First-principles data

Compound & Space group & Case & Method & Remark & Result & measured \\
\hline
Cu₃VS₃Se & No. 160 & uniaxial strain ∥ [112̄0]: +1.5% & vdW-DF3-opt2 & - & E_strain 0.557 meV/atom; σ (uniaxial, tension positive) 0.889 GPa & - \\
ZrNi₆Al & No. 123 & at 8 GPa & AM05 & - & calculated energy band gap 0.0 eV & - \\
Mo2MnVPt4 & Cmmm & - & DFT-r2SCAN & doubtful & calculated density 15.14 g cm⁻³; average distance from each atom to its closest neighbor 2.712 Å; length of lattice vector a 5.456 Å; b lattice parameter 7.968 Å; length of lattice vector c 5.439 Å; avg. NN distance at the Mo site (12 neighbors) 2.755 Å & - \\
CdAlSiN₃ & No. 4 & under biaxial strain of +1.5% in the (100) plane & HSE06+BSE & - & n at 589 nm including e–h interaction 2.306 & - \\
BaGe2Br6 & C2/m & - & EV93 & - & calculated E_g^dir 2.844 eV & - \\
YNbO4 & C2/m & - & DFT (LDA) & - & atomic volume 15 Å3/atom & YNbO4 (C2/c): volume 12.36 Å³/atom (diffraction) \\
BaSrFeTaO6 & F-43m & - & DFT-r2SCAN & not the ground state; doubtful & hole effective mass m_h* harmonically averaged over directions 0.679 m_e & - \\
RbCd₄P₂As & No. 166 & - & r²SCANh & - & atomic volume 26 Å3/atom & - \\
double perovskite Ba₂ScSbO₆ & - & - & PET-OMAD-S (machine-learned potential) & - & orientation-averaged phonon thermal conductivity at room temperature 6.801 W/(m·K); average κ_L at room temperature (isotopically pure) 6.832 W/(m·K) & - \\
MgOsO₄ & No. 30 & - & MACE-MPA-0 (machine-learned potential) & - & atomic volume 11 Å3/atom & - \\
HfFe₅ & No. 216 & uniaxial strain ∥ [110]: +3.6% & DFT-r2SCAN & - & near-Fermi-level density of states (DOS, window half-width ≈ 0.2 eV) 0.368 states/eV per atom; spin polarisation of the electronic states near the Fermi level -22.29 %; largest single-site spin moment (m_max) 3.073 Bohr magnetons; E_strain 12.31 meV/atom; σ (uniaxial, tension positive) 8.006 GPa & - \\
LiBC₄As₄ & No. 215 & - & AK13 & - & direction-averaged optical dielectric constant 2.916; directionally averaged long-wavelength refractive index 1.708; birefringence n_∥ − n_⊥ relative to the optic axis 0.000 & - \\
LaTi₂Zn & No. 123 & lattice parameters set to LaSc₂Zn values & optB88-vdW & doubtful & near-Fermi-level density of states (DOS, window half-width ≈ 0.2 eV) 1.636 states/eV per atom & - \\
BeAlSiP₃ & No. 9 & - & GW (G₀W₀@r²SCAN) & - & calculated energy band gap 2.4 eV & - \\
Fe₄ZrSi₃ & No. 123 & - & DFT-PBEsol & - & near-Fermi-level density of states (DOS, window half-width ≈ 0.2 eV) 0.365 states/eV per atom; G_Hill 122.0 GPa; Young's modulus E in the Hill approximation 312.3 GPa; second-order elastic constant C11 396.2 GPa; second-order elastic constant C12 159.5 GPa; second-order elastic constant C13 160.4 GPa & - \\
alpha-B & R-3m & at 2.5 GPa & DD-RSH-CAM & - & calculated energy band gap 2.1 eV & B (phase not stated) at ambient pressure: band gap 1.55 eV (298 K) \\
Mg₆Tl₂N & No. 225 & - & DFT-PBEsol & - & near-Fermi-level density of states (DOS, window half-width ≈ 0.2 eV) 0.435 states/eV per atom & - \\
Hf₂Ta₃NbC₄ & No. 5 & - & DFT-PBEsol & - & formation enthalpy -0.7 eV per atom & - \\
GaN & - & +3% biaxial (112̄0) strain at constant perpendicular cell length & DFT-PBEsol & - & E_strain 27.33 meV/atom; half-trace of the in-plane stress tensor (compression negative) 12.06 GPa & - \\
Sc2TeS & R3m & +1% biaxial strain in the (11-20) plane & DFT-HSE06 & - & average Fermi velocity 3.311 10⁵ m/s; E_strain 2.423 meV/atom; half-trace of the in-plane stress tensor (compression negative) 1.837 GPa & - \\
InNbO4 & Pnc2 & -1.2% biaxial strain in the (001) plane & DFT-PBEsol & - & E_strain 3.001 meV/atom; half-trace of the in-plane stress tensor (compression negative) -3.306 GPa & - \\
Fe2SnPb & Imm2 & - & DFT-HSE06 & - & near-Fermi-level density of states (DOS, window half-width ≈ 0.4 eV) 0.328 states/eV per atom; spin polarisation of the electronic states near the Fermi level 3.35 %; largest single-site spin moment (m_max) 3.089 Bohr magnetons; E_mix (ref. FeSn and FePb, both P6/mmm) 6.766 meV/atom & - \\
MgY₂B₆ & No. 191 & - & MS-B86bl & - & atomic volume 11 Å3/atom & - \\
Sr₂CaO₃ & No. 164 & under biaxial strain of -1% in the (0001) plane & M06 & - & calculated E_g^dir 5.801 eV & - \\
In₂CF₂ & No. 164 & - & DFT (LDA) & - & frequency of the lowest Γ-point optical mode (negative values denote imaginary frequencies) 116.3 cm^-1 & - \\
CaZr₂Ni₂ & No. 139 & lattice parameters set to CaZr₂Ir₂ values & HISS & - & near-Fermi-level density of states (DOS, window half-width ≈ 0.2 eV) 0.418 states/eV per atom & - \\
Cs2TeCl4IBr & I4mm & - & PET-OMat-S (machine-learned potential) & - & formation enthalpy -1.4 eV per atom & - \\
HfVI6 & C2/m & - & r²SCAN+D3(BJ) & - & net magnetization 0.0 Bohr magnetons per atom & - \\
MgRuNi₂C & No. 123 & - & SCAN & - & near-Fermi-level density of states (DOS, window half-width ≈ 0.2 eV) 0.271 states/eV per atom & - \\
SrCdO₂ & No. 166 & - & DFT-r2SCAN & - & frequency of the lowest Γ-point optical mode (negative values denote imaginary frequencies) 99.09 cm^-1 & - \\
Hf₃Mg₂ & No. 166 & - & vdW-DF-C09 & - & frequency of the lowest Γ-point optical mode (negative values denote imaginary frequencies) 83.16 cm^-1 & - \\
Ba₃SrAg₄Te₆ & No. 8 & - & PET-OMAD-S (machine-learned potential) & - & frequency of the lowest Γ-point optical mode (negative values denote imaginary frequencies) 32.35 cm^-1 & - \\